{"formula": "NbSn2PtSe8", "sg": "P2/m", "xc": "HSE12s", "electronic DOS in a window of about ±0.4 eV centered on the Fermi energy [states/eV per atom]": 0.230}
{"formula": "Pt2CuAl4", "sg": "P4/mmm", "xc": "PBEsol+SOC", "calculated bandgap [eV]": 0.00}
{"formula": "CaRuAs", "sg": "P-6m2", "xc": "HSE06", "remark": "doubtful", "Fermi-surface average of vF [10⁵ m/s]": 4.220}
{"formula": "Ca3AlAsO3", "sg": "P63/mmc", "xc": "HSE06", "calculated bandgap [eV]": 1.63}
{"formula": "Ti3WAl2", "sg": "P4/mmm", "xc": "vdW-DF-C09", "electronic DOS in a window of about ±0.4 eV centered on the Fermi energy [states/eV per atom]": 0.724}
{"formula": "K3RbZnAs2", "sg": "R3m", "xc": "PBEsol", "lowest Γ-point phonon frequency excluding acoustic modes (imaginary reported as negative) [cm⁻¹]": 36.33}
{"formula": "SrCaNI", "sg": "P63mc", "xc": "PBEsol+D3", "remark": "doubtful: it includes the strain energy of another functional's geometry", "heat of formation [eV per atom]": -1.61}
{"formula": "Ga2Al3P4As", "sg": "Imm2", "case": "-1.2% (010) biaxial strain", "xc": "r2SCAN", "atomic volume [Å³ per atom]": 20.5}
{"formula": "Rh2MnAl", "sg": "P4/mmm", "xc": "PBEsol+SOC", "calculated bandgap [eV]": 0.00}
{"formula": "PbSi3CGe3", "sg": "Pmm2", "xc": "r2SCAN", "atomic volume [Å³ per atom]": 20.3}
{"formula": "CdI2-type germanium diiodide", "sg": "P-3m1", "case": "+1.5% (0001) biaxial strain, out-of-plane dimension fixed", "xc": "r²SCAN+rVV10", "E_strain [meV per atom]": 2.765, "half-trace of the in-plane stress tensor (compression negative) [GPa]": 0.801}
{"formula": "scandium oxide", "sg": "P63/mmc", "case": "using the In2O3 cell parameters", "xc": "HSE06", "remark": "doubtful: two programs disagree under PBEsol", "lowest Γ-point phonon frequency excluding acoustic modes (imaginary reported as negative) [cm⁻¹]": 57.34}
{"formula": "Zr2CoIr3In2", "sg": "C222", "case": "+2% biaxial strain in the (010) plane", "xc": "HSEsol", "calculated bandgap [eV]": 0.00}
{"formula": "Cs3FCl2", "sg": "P-3m1", "xc": "r2SCAN", "heat of formation [eV per atom]": -2.42}
{"formula": "YVO4", "sg": "I41/amd", "case": "at 1.5 GPa", "xc": "PBEsol", "lowest Γ-point phonon frequency excluding acoustic modes (imaginary reported as negative) [cm⁻¹]": 76.27, "directionally averaged lattice thermal conductivity κL at 300 K [W m⁻¹ K⁻¹]": 8.675, "κ_lat ⊥ c at 300 K [W m⁻¹ K⁻¹]": 7.732, "phonon thermal conductivity along the c-axis at 300 K [W m⁻¹ K⁻¹]": 10.56, "mean phonon thermal conductivity κph at 300 K, excluding phonon-isotope scattering [W m⁻¹ K⁻¹]": 8.682, "measured": "YVO4 (I41/amd): thermal conductivity 9.5 W/(m K) (single crystal, along c, undoped, approximate literature average); YVO4 (I41/amd) at ambient pressure: thermal conductivity 8.9 W/(m K) (in the basal plane, 295 K, quasi-one-dimensional flash method)"}
{"formula": "ScWN3", "sg": "Pmc21", "xc": "r2SCAN", "lowest Γ-point phonon frequency excluding acoustic modes (imaginary reported as negative) [cm⁻¹]": 89.30, "mean clamped-ion dielectric constant": 9.203, "isotropically averaged refractive index n(λ → ∞)": 3.034}